DFT results

Q: What does PBE+D3(BJ) give for In$_{\mathrm{Ni}}$ in Br$_2$Ni in R$\bar{3}$m, No. 166 (doped with 25% indium)?
A: The lattice constant a is 3.734 Å, the lattice constant c is 18.31 Å, the mean distance from the doped site to its 6 nearest neighbours is 2.684 Å and the change in volume per atom is 6.269 %.

Task: estimate the PBE result for Cu$_{\mathrm{Fe}}$ in B$_2$FeNi in Amm2, No. 38 (substitution level 1/6).
Answer: lattice constant a 2.991 Å, lattice constant b 2.935 Å, lattice constant c 7.358 Å, mean distance from the doped site to its 7 nearest neighbours 2.223 Å and change in volume per atom 0.903 %

Task: estimate the PBEsol result for O$_{\mathrm{N}}$ in CNTaW in Pmm2, No. 25 (-2% biaxial strain in the (001) plane (indexed on the ordered cell), 12.5% O doping).
Answer: lattice constant a 2.791 Å, lattice constant b 2.862 Å, lattice constant c 5.106 Å, mean distance from the doped site to its 6 nearest neighbours 2.203 Å and change in volume per atom -0.008 %

Task: estimate the PBEsol result for Mg$_{\mathrm{In}}$ (site 2 of 5) in ordered InAs$_{0.4}$Sb$_{0.6}$ in R3m, No. 160 (doped with 20% magnesium).
Answer: lattice constant a 4.453 Å, lattice constant c 55.20 Å, mean distance from the doped site to its 4 nearest neighbours 2.686 Å and change in volume per atom -1.471 %

Q: What does r²SCAN give for Cd$_{\mathrm{Sn}}$ (site 2 of 2) in Cu$_3$Ni$_3$Sn$_2$ in Pm, No. 6 (doped with 25% cadmium)?
A: The lattice constant a is 4.617 Å, the lattice constant b is 4.262 Å, the lattice constant c is 5.332 Å, the mean distance from the doped site to its 12 nearest neighbours is 2.678 Å and the change in volume per atom is -0.452 %.

Q: What does r²SCAN give for CNNb$_2$ in Imm2, No. 44?
A: The lattice constant a is 3.003 Å, the lattice constant b is 5.720 Å, the lattice constant c is 5.204 Å, the density is 7.869 g/cm³, the mean distance to the nearest neighbour is 2.228 Å and the shortest distance between two atoms is 2.225 Å.

Task: estimate the PBEsol result for In$_{\mathrm{Zr}}$ in a sheet of ordered Hf$_{0.5}$Zr$_{0.5}$NCl (substitution level 1/4).
Answer: lattice constant a 3.567 Å, height between the outermost atoms 6.289 Å, mean distance from the doped site to its 4 nearest neighbours 2.307 Å and change in area per atom -0.129 %

Task: estimate the PBEsol result for F$_{\mathrm{O}}$ (4-fold site) in O$_3$Sc$_2$ in P$\bar{3}$m1, No. 164 (substitution level 1/18).
Answer: lattice constant a 3.377 Å, lattice constant c 5.541 Å, mean distance from the doped site to its 4 nearest neighbours 2.212 Å and change in volume per atom 0.731 %

Task: estimate the PBE result for AgAu$_3$In in P3m1, No. 156.
Answer: lattice constant a 4.599 Å and lattice constant c 5.738 Å

Q: What does LDA give for ordered W$_{0.5}$Mo$_{0.5}$B$_2$ in R3m, No. 160?
A: The lattice constant a is 2.981 Å and the lattice constant c is 20.76 Å.

Q: What does PBEsol give for ZrTiC2 in R-3m?
A: The lattice constant a is 3.181 Å, the lattice constant c is 15.49 Å, the density is 5.985 g/cm³, the mean distance to the nearest neighbour is 2.222 Å and the shortest distance between two atoms is 2.199 Å.

Q: What does PBE give for Ag?
A: The lattice constant a is 4.146 Å, the density is 10.05 g/cm³, the mean distance to the nearest neighbour is 2.932 Å and the shortest distance between two atoms is 2.932 Å.
Experiment gives it a = 4.086 Å (fcc) and a density of 10.5 g/cm³ (pure).

Task: estimate the PBE result for Ga2AlN3 in R3.
Answer: lattice constant a 5.520 Å and lattice constant c 15.53 Å

Task: estimate the r2SCAN+rVV10 result for I$_{\mathrm{Se}}$ (site 7 of 7) in ordered WSe$_{1.75}$Te$_{0.25}$ in P3m1, No. 156 (substitution level 1/21).
Answer: lattice constant a 3.339 Å, lattice constant c 26.79 Å, mean distance from the doped site to its 3 nearest neighbours 2.815 Å and change in volume per atom 1.004 %

Task: estimate the PBE result for cubic SZn.
Answer: lattice constant a 5.436 Å, density 4.028 g/cm³, mean distance to the nearest neighbour 2.354 Å and mean distance from S to its 4 nearest neighbours 2.354 Å
Experimentally, SZn (F-43m) has a = 5.41 Å (cubic, 300 K) and a density of 4.09 g/cm³ (α, cubic, 293 K).

Task: estimate the PBE result for Zn$_{\mathrm{Al}}$ in Al$_2$Ir in P4/mmm, No. 123 (substitution level 1/16).
Answer: lattice constant a 4.291 Å, lattice constant c 2.813 Å, mean distance from the doped site to its 10 nearest neighbours 2.808 Å and change in volume per atom 0.093 %

Q: What does PBEsol give for LiO$_2$V in R$\bar{3}$m, No. 166?
A: The lattice constant a is 2.764 Å, the lattice constant c is 14.89 Å, the density is 4.546 g/cm³, the mean distance to the nearest neighbour is 2.008 Å and the shortest distance between two atoms is 1.994 Å.
In experiments on LiO2V (R-3m), a = 2.84, c = 14.7 Å (α-NaFeO2 type) and the density is 4.4 g/cm³.

Task: estimate the PBE result for B substituting for Si (site 4 of 7) in Sn2GeSi7 in Cm (3.57% B).
Answer: lattice constant a 20.86 Å, lattice constant b 3.986 Å, lattice constant c 5.713 Å, mean distance from the doped site to its 4 nearest neighbours 2.186 Å and change in volume per atom -2.369 %

Q: What does PBE give for FeMnNi$_2$ in P4/mmm, No. 123 (remark: doubtful)?
A: The lattice constant a is 3.575 Å and the lattice constant c is 3.573 Å.

Q: What does PBEsol give for Br substituting for S (site 1 of 3) in Rb2GeS3 in C2/m (5.56% Br)?
A: The lattice constant a is 13.51 Å, the lattice constant b is 6.824 Å, the lattice constant c is 9.772 Å, the mean distance from the doped site to its nearest neighbour is 2.818 Å and the change in volume per atom is 1.476 %.

Task: estimate the PBEsol result for MoB in I41/amd.
Answer: lattice constant a 3.101 Å, lattice constant c 16.87 Å, density 8.742 g/cm³, mean distance to the nearest neighbour 2.082 Å and shortest distance between two atoms 1.862 Å
Experimentally, it has a = 3.11, c = 16.95 Å (tetragonal) and a density of 8.77 g/cm³ (α, tetragonal).

Task: estimate the PBE result for C substituting for N (site 6 of 8) in GeSi5N8 in Pm (1 in 24).
Answer: lattice constant a 7.723 Å, lattice constant b 2.968 Å, lattice constant c 7.774 Å, mean distance from the doped site to its 3 nearest neighbours 1.834 Å and change in volume per atom 0.882 %

Q: What does PBE give for K$_{\mathrm{Na}}$ in Cu$_3$NaSe$_4$Ti in P$\bar{4}$3m, No. 215 (substitution level 1/4)?
A: The lattice constant a is 5.964 Å, the mean distance from the doped site to its 4 nearest neighbours is 2.908 Å and the change in volume per atom is 2.419 %.

Q: What does LDA give for ordered Al$_{0.25}$Ga$_{0.75}$As in Cm, No. 8?
A: The lattice constant a is 14.78 Å, the lattice constant b is 3.973 Å, the lattice constant c is 6.873 Å, the density is 4.980 g/cm³, the mean distance to the nearest neighbour is 2.435 Å and the β of the conventional cell is 117.7 °.

Task: estimate the PBEsol result for N$_2$SiZn in R$\bar{3}$m, No. 166.
Answer: lattice constant a 2.821 Å, lattice constant c 14.90 Å, density 5.894 g/cm³, mean distance to the nearest neighbour 1.986 Å and mean distance from Si to its 6 nearest neighbours 1.916 Å

Task: estimate the PBEsol result for Ge$_{\mathrm{As}}$ in ordered AlP$_{0.75}$As$_{0.25}$ in I$\bar{4}$2m, No. 121 (doped at 1 in 4, biaxially strained by -0.5% in the (001) plane).
Answer: lattice constant a 5.495 Å, lattice constant c 11.17 Å, mean distance from the doped site to its 4 nearest neighbours 2.468 Å and change in volume per atom 0.707 %

Q: What does r²SCAN give for Hf$_{\mathrm{Ti}}$ (next to 10 Si) in ordered TiGe$_{0.25}$Si$_{1.75}$ in C2, No. 5 (doped with 25% hafnium)?
A: The lattice constant a is 4.886 Å, the lattice constant b is 8.370 Å, the lattice constant c is 8.651 Å, the mean distance from the doped site to its 10 nearest neighbours is 2.738 Å and the change in volume per atom is 3.760 %.

Q: What does PBE give for hexagonal Cl$_3$Gd?
A: The lattice constant a is 7.563 Å and the lattice constant c is 4.056 Å.
As measured, it has a = 7.363, c = 4.105 Å (Y(OH)3 type, 298 K).

Task: estimate the PBE result for C$_{\mathrm{N}}$ (next to 6 Hf) in ordered Hf$_{0.75}$Ti$_{0.25}$N in R$\bar{3}$m, No. 166 (substitution level 1/16).
Answer: lattice constant a 3.177 Å, lattice constant c 30.86 Å, mean distance from the doped site to its 6 nearest neighbours 2.252 Å and change in volume per atom 0.503 %

Task: estimate the PBE result for ordered Sn$_{0.5}$Si$_{0.5}$O$_2$ in Cmmm, No. 65 (+3% biaxial strain in the (010) plane, {110} in the parent tetragonal cell).
Answer: lattice constant a 6.468 Å, lattice constant b 6.519 Å and lattice constant c 3.067 Å

Task: estimate the PBE result for N$_{\mathrm{O}}$ in α-Mn$_3$O$_4$ (substitution level 1/16) (remark: not the ground state).
Answer: lattice constant a 5.835 Å, lattice constant c 9.389 Å, mean distance from the doped site to its 3 nearest neighbours 1.968 Å and change in volume per atom -1.857 %

Q: What does PBEsol give for AuSn in Cmcm, No. 63 (with -1.5% equibiaxial strain applied parallel to (11$\bar{2}$0))?
A: The lattice constant a is 4.442 Å, the lattice constant b is 7.397 Å and the lattice constant c is 5.451 Å.